According to DFT-r2SCAN, trirutile MgSb₂O₆ (remark: without LO-TO splitting) has an ω_max(Γ) of 799 cm^-1.
According to r2SCAN+U, ZnFeSi₂O₆ in C2/c (at a temperature of 300 K) has a lattice thermal conductivity κL in the a direction of 4.1 W/m·K, a lattice thermal conductivity along [010] of 3.9 W/m·K and a lattice thermal conductivity along [001] of 7.0 W/m·K.
According to DFT-r2SCAN, Ag2AuPS4 in Fmm2 has a powder SHG coefficient of 17.7 pm/V, a largest second-harmonic generation d coefficient for all-parallel polarisations of 30.6 pm/V and a Miller's ratio of 0.087 pm/V.
At the HSE06 + spin-orbit coupling level, mobile electrons in BiGa₃(BO₃)₄ in R32 shows a Seebeck coefficient S at T = 300 K and doping concentration 1e+18 cm⁻³ of -716 uV/K, a Seebeck coefficient S at T = 300 K and doping concentration 1e+19 cm⁻³ of -518 uV/K, a Seebeck coefficient S at T = 300 K and doping concentration 1e+20 cm⁻³ of -320 uV/K and a Seebeck coefficient S at T = 300 K and doping concentration 1e+21 cm⁻³ of -126 uV/K.
At the DFT-r2SCAN level, Au₂S in Pn-3m shows an average on-site force constant of Au of 126 N/m and an average on-site force constant of S of 262 N/m.
At the HSE06 + spin-orbit coupling level, mobile electrons in wurtsalt ZnZrN₂ in P3m1 shows a Seebeck coefficient S at T = 300 K and doping concentration 1e+18 cm⁻³ of -750 uV/K, a Seebeck coefficient S at T = 300 K and doping concentration 1e+19 cm⁻³ of -551 uV/K, a Seebeck coefficient S at T = 300 K and doping concentration 1e+20 cm⁻³ of -353 uV/K and a Seebeck coefficient S at T = 300 K and doping concentration 1e+21 cm⁻³ of -156 uV/K.
At the r2SCAN+rVV10 level, ordered BaTe₀.₅Se₀.₅ in R-3m (at a temperature of 600 K) shows a lattice thermal conductivity κL of an individual 100 nm crystallite along the a axis of 2.0 W/m·K, a lattice thermal conductivity along the b axis within a single 100 nm grain of 2.0 W/m·K and a lattice thermal conductivity along the c axis within a single 100 nm grain of 2.2 W/m·K.
At the DFT-r2SCAN level, K₃CaHP₂O₈ in C2/m shows a theoretical minimum vertical gap between the valence and conduction bands of 5.85 eV.
At the r2SCAN+rVV10 level, NpOI in P4/nmm shows a volume per atom of 25 Å³/atom. In experiments on NpOI (P4/nmm), the volume is 25.14 Å³/atom (diffraction).
According to r2SCAN+rVV10, KCeSiS₄ in P2₁/m has a magnetization M of 0.1 μ_B/atom.
According to HSE06 + spin-orbit coupling, mobile electrons in NaCl-type LaAs has a Seebeck coefficient S at T = 600 K and doping concentration 1e+18 cm⁻³ of -46 uV/K, a Seebeck coefficient S at T = 600 K and doping concentration 1e+19 cm⁻³ of -53 uV/K, a Seebeck coefficient S at T = 600 K and doping concentration 1e+20 cm⁻³ of -83 uV/K and a Seebeck coefficient S at T = 600 K and doping concentration 1e+21 cm⁻³ of -38 uV/K.
According to r2SCAN + spin-orbit coupling, CaPd2F6 in C2/c (remark: The undoped crystal's own electrons and holes change the coefficient by 10 μV/K or more up to 10¹⁹ per cm³ at 900 K, and the second set's often at heavier doping and lower temperature too. Those values hang on the gap, and on giving electrons and holes the same relaxation time. r2SCAN usually makes a gap too narrow. HSE06 gives these bands a gap of 2.71 eV) has an intrinsic carrier concentration ni at T = 600 K of 6.7e+16 cm⁻³ and an intrinsic carrier concentration ni at T = 900 K of 2.5e+18 cm⁻³.